LDA gives ordered Hf$_{0.25}$Ti$_{0.75}$Si$_{2}$ (space group #21) (-1% biaxial strain in the (001) plane) a V/N of 13.8 Å³/atom.
PET-MAD-S 1.6 (machine-learned potential) gives AlB$_{2}$N$_{3}$ (space group #186) (-0.5% biaxial strain in the (0001) plane) a V/N of 7.3 Å³/atom.
SevenNet-l3i5 (machine-learned potential) gives Sc$_{2}$YLaO$_{6}$ (space group #6) (at 4.5 GPa) a V/N of 13.0 Å³/atom.
PBE gives Ag$_{2}$LiNa$_{2}$F$_{5}$ (space group #44) (at 6 GPa) a V/N of 12.2 Å³/atom.
MACE-MPA-0 (machine-learned potential) predicts that VTaLi$_{2}$O$_{6}$ (space group #146) (+1% uniaxial strain along [0001]) has a V/N of 10.4 Å³/atom.
rev-vdW-DF2 predicts that wurtzite aluminum arsenide (space group #186) (+1.5% biaxial strain in the (0001) plane) has a V/N of 24.0 Å³/atom. In experiments on unstrained AlAs (F-43m), the volume is 22.67 Å³/atom (diffraction).
LDA gives cubic potassium tin iodide (at 8 GPa) a V/N of 35.2 Å³/atom.
LDA gives 1T-hafnium diselenide (space group #164) (+1.5% biaxial strain in the (0001) plane) a V/N of 23.9 Å³/atom.
r²SCAN+D3(BJ) gives ordered K$_{1.5}$Li$_{1.5}$Bi (space group #187) a V/N of 33.3 Å³/atom.
r2SCAN gives bcc indium a V/N of 26.7 Å³/atom. In the lab, In (I4/mmm) shows a volume of 26.02 Å³/atom (diffraction).
PBE gives ZrSiC2 (space group P63mc) a V/N of 13.5 Å³/atom.
PBEsol predicts that TaCsS$_{3}$ (space group #186) has a V/N of 27.0 Å³/atom.
MACE-MPA-0 (machine-learned potential) predicts that hexagonal close-packed potassium metal has a V/N of 77.4 Å³/atom. Measurements on K (Im-3m) find a volume of 75.62 Å³/atom (diffraction).
PBEsol gives SnPb$_{3}$Te$_{4}$ (space group #123) a V/N of 32.9 Å³/atom.
CHGNet 0.3.0 (machine-learned potential) gives CrFeLuO$_{4}$ (space group #160) a V/N of 12.7 Å³/atom.
PET-OMat-S (machine-learned potential) gives Zn$_{3}$Pt$_{2}$ (space group #194) a V/N of 17.7 Å³/atom.